First-principles data

| Crystal | Symmetry | System | Theory | Remark | Result | lab value |
|---|---|---|---|---|---|---|
| BiAlNaH | P6_3mc | - | GW (G0W0 from HSE06) | - | theoretical band gap 1.9 eV | - |
| L12 CrNi3 | Pm-3m | - | r2SCAN | without LO-TO splitting | top optical phonon 291 cm-1 | - |
| V2Pt | Fmmm | on the lattice of V2Ni | PBEsol+SOC | - | density of states within about 0.2 eV of the Fermi level 0.901 states/eV per atom | - |
| Pd5In | P-62m | - | PBEsol | - | elastic constant C33 283.8 GPa; elastic constant C44 43.79 GPa; Drude plasma energy (mean over directions) 4.656 eV; Drude plasma energy (in the basal plane) 4.931 eV; Drude plasma energy (along c) 4.050 eV; resistivity times mean free path, ρλ (mean over directions) 10.03 10⁻¹⁶ Ω m² | - |
| RuMn5 | Cmmm | - | PBEsol | doubtful | longitudinal speed of sound in a polycrystal 6.057 km/s; transverse speed of sound in a polycrystal 3.601 km/s; elastic Debye temperature 528.1 K | - |
| GaAlTeSSe | P1 | - | HISS | - | mean electron mass 0.33 m_e | - |
| shcherbinaite (V2O5) | - | +1.5% biaxial strain in the (100) plane | PBEsol | - | volume 13 Å³/atom | unstrained V2O5 (Pmmn): volume 12.91 Å³/atom (diffraction) |
| CdZn3Ru2Ti6 | I4mm | - | r²SCAN-L | - | density of states within about 0.4 eV of the Fermi level 0.680 states/eV per atom | - |
| IrHfLiGe | F-43m | +4.5% shear strain between [001] and [110] | PBEsol | - | static permittivity 27 | - |
| hexagonal perovskite NiBaO3 | - | -3% uniaxial strain along [0001], other dimensions held | HSE06 | without LO-TO splitting | top optical phonon 694 cm-1 | - |
| In4PNSb2 | Amm2 | - | r2SCAN | - | volume 27 Å³/atom | - |
| rutile SnO2 | P4_2/mnm | +1.5% biaxial strain in the (100) plane, other dimensions held | HSE06 | - | mean distance to the nearest neighbour 2.080 Å; shortest distance from O to its first shell of neighbours 2.080 Å; longest distance from O to its first shell of neighbours 2.081 Å | - |
| AgNaH3 | I4/mmm | - | r2SCAN | - | volume 10 Å³/atom | - |
| rock-salt ZrC | Fm-3m | +1.5% biaxial strain in the (110) plane | PET-OMAD-S (machine-learned potential) | - | lowest optical phonon at the zone centre (negative if imaginary) 369.1 cm⁻¹ | - |
| Al4GeSiO10 | Amm2 | - | rigid-ion Morse (force field) | doubtful: it relaxed to a cell whose proportions differ from the given one's by over 8% | lowest optical phonon at the zone centre (negative if imaginary) 85.39 cm⁻¹ | - |
| Mg2LiNaB2N4 | C222 | - | BLYP | - | volume 14 Å³/atom | - |
| Hf2Zr2VMoNi2 | I4mm | - | LDA | - | density of states within about 0.4 eV of the Fermi level 1.172 states/eV per atom; largest spin moment on one atom 0.000 μB | - |
| IrTi2 | I4/mmm | - | r²SCAN+SOC | - | energy of formation -0.8 eV/atom | - |
| In2AgSrGe | I4mm | - | r2SCAN | - | density of states within about 0.2 eV of the Fermi level 0.216 states/eV per atom | - |
| Ga2NAs | P3m1 | - | SCAN | - | volume 17 Å³/atom | - |
| Sn2CaN2 | R-3m | - | rev-vdW-DF2 | - | volume 18 Å³/atom | - |
| white tin (Sn) | - | +2% biaxial strain in the (110) plane | HSE06 | without LO-TO splitting | top optical phonon 123 cm-1 | unstrained Sn (β-Sn, I41/amd): highest zone-centre phonon 132.5 cm⁻¹ (Γ5 mode, neutron scattering) |
| Li2BeSnS4 | I-4 | - | HSE12s | - | theoretical smallest direct gap 3.762 eV | - |
| Rh3NiGa2 | P-3m1 | - | rMS-RPBEl | - | net moment 0.3 μB/atom | - |
| IrHf2 | I4/mcm | - | MACE-MPA-0 (machine-learned potential) | - | volume 20 Å³/atom | - |
| BeCa3N2O | P4/mmm | - | r2SCAN | - | lowest optical phonon at the zone centre (negative if imaginary) 125.5 cm⁻¹; mean lattice thermal conductivity at 300 K 12.09 W/(m K); lattice thermal conductivity across the c axis at 300 K 14.46 W/(m K); lattice thermal conductivity along the c axis at 300 K 7.362 W/(m K); mean lattice thermal conductivity at 300 K with a single isotope of each element 12.33 W/(m K) | - |
| In3P2As | P3m1 | - | r2SCAN | - | energy of formation -0.4 eV/atom | - |
| Al4PAsSb2 | I-4 | - | r²SCAN+D3(BJ) | doubtful: it includes the strain energy of another functional's geometry | energy of formation -0.4 eV/atom | - |
| BiZn2SbO6 | R-3 | - | PBEsol | - | elastic constant C13 96.57 GPa; elastic constant C33 166.5 GPa; elastic constant C44 53.81 GPa; Poisson's ratio (Hill average) 0.330; longitudinal speed of sound in a polycrystal 5.489 km/s; transverse speed of sound in a polycrystal 2.763 km/s | - |
| K2MgBrClI2 | Immm | - | LDA | - | mean electron mass 0.35 m_e | - |
| MgY2ScN | P4/mmm | - | PBEsol | - | lowest optical phonon at the zone centre (negative if imaginary) 116.2 cm⁻¹ | - |
| GaCdSbSe | R3m | - | r2SCAN | - | energy of formation -0.5 eV/atom | - |